Computed values

Q: What does DFT-r2SCAN give for MgSn₂F₆ (#2)?
A: The incompressibility is 14 GPa.

Q: What does DFT-r2SCAN give for Na2Al2Ti3O9 (P-3m1)?
A: The max. atomic moment is 0.45 μB, the magnetic polarization J is 0.12 T and the min(E_non-FM) − EFM is 0.0 meV per magnetic atom.

Task: estimate the DFT-r2SCAN result for Y₂Sc₅Cl₁₀ (#12).
Answer: calculated density 2.81 g cm⁻³, formation energy ΔEcp relative to the most competing phases 30 meV/atom, crystal binding energy relative to isolated atoms 4.43 eV/atom and total density of states (TDOS) at EF 0.27 per eV per atom

Task: estimate the DFT-PBE result for MgMnGe (#129).
Answer: max. atomic moment 2.06 μB, magnetic polarization J 0.00 T, spin polarization ratio at the Fermi energy (absolute value) 0.0 % and min(E_non-FM) − EFM -11 meV per magnetic atom
As measured, it has an ordered moment of 2.9 μB (powder, for Mn, 2 K, neutron diffraction).

Task: estimate the DFT-r2SCAN result for Cs₂CeO₃ (#36).
Answer: calculated density 5.22 g cm⁻³, formation energy ΔEcp relative to the most competing phases -37 meV/atom and crystal binding energy relative to isolated atoms 4.83 eV/atom

Task: estimate the DFT-r2SCAN result for ZnCrWO7 (P21).
Answer: average volume per atom 16.4 Å^3/atom

Task: estimate the r2SCAN+rVV10 result for LaV2Ru2Ge (Cmcm).
Answer: calculated density 8.06 g cm⁻³, formation energy ΔEcp relative to the most competing phases -67 meV/atom, crystal binding energy relative to isolated atoms 5.88 eV/atom and total density of states (TDOS) at EF 0.22 per eV per atom

Q: What does r2SCAN+rVV10 give for PbP2O6 (P-1)?
A: The formation energy is -2.19 eV/atom.